At the HISS level, the Fe-Al compound FeAl2 (Fmmm) shows a calculated band-gap energy of 0.00 eV. According to hybrid DFT (HSE06), the Mo-V compound Mo3V (Cmcm) has a calculated band-gap energy of 0.00 eV. At the BEEF-vdW level, ScNb3 (P63/mmc) shows a cell volume per atom of 19.7 Å3/atom. According to hybrid DFT (HSE06), GaIn2AlS2Se4 (P1) has a calculated band-gap energy of 2.25 eV. At the MACE-MPA-0+D3(BJ) (machine-learned potential) level, the barium carbide Ba2C3 (Pnnm) (remark: doubtful: it relaxed to a cell whose proportions differ from the given one's by over 8%) shows a G_Hill of 16.39 GPa, a polycrystalline Young's modulus (Hill) of 44.10 GPa, a ν (Hill average) of 0.346, an aggregate compressional wave velocity VP of 3.899 km s⁻¹, a transverse acoustic velocity vT in polycrystalline form of 1.894 km s⁻¹ and a Debye temperature from elastic wave velocities of 224.1 K. According to DFT-PBEsol, the Ag-La-In compound Ag2La3In (P4/mmm) (remark: without LO-TO splitting) has a highest-frequency Γ mode without LO–TO splitting of 114 cm^-1. At the DFT (r2SCAN) level, Li6S2Se (I4/mmm) (biaxially strained by -0.75% in the (001) plane) shows a static dielectric constant κ of 7.3. According to DFT (r2SCAN), the Hf-Fe compound HfFe5 (F-43m) (uniaxial [110] strain of +2.4%) has a calculated band-gap energy of 0.00 eV. At the DFT-PBEsol level, YLuTa2O8 (C2) shows a cell volume per atom of 11.9 Å3/atom. According to hybrid DFT (HSE06), HgSnSbBi (R3m) (remark: doubtful: it includes the strain energy of another functional's geometry) has an enthalpy of formation of 0.10 eV/atom. At the TPSSh level, Cd6Te5Se (Cm) (biaxially strained by +2.25% in the (010) plane) shows a calculated band-gap energy of 1.07 eV. According to DFT (r2SCAN), the Mn-Pb compound Mn3Pb (P6_3/mmc) has a lowest zone-center optical phonon frequency (negative if imaginary) of 68.56 cm^-1. At the r²SCAN-L level, rutile germanium(IV) oxide (P4_2/mnm) shows a cell volume per atom of 9.5 Å3/atom. As measured, it has a volume of 9.22 Å³/atom (diffraction). According to DFT-PBEsol, TiP-type molybdenum monocarbide (under 4 GPa pressure) (remark: without LO-TO splitting) has a highest-frequency Γ mode without LO–TO splitting of 725 cm^-1. According to PBEsol+D3, the zinc indium tin oxide ZnIn2SnO6 (R3) has a lowest zone-center optical phonon frequency (negative if imaginary) of 122.5 cm^-1. According to hybrid DFT (HSE06), Al6PAs5 (C222) (biaxially strained by +0.75% in the (001) plane) has a calculated band-gap energy of 2.04 eV.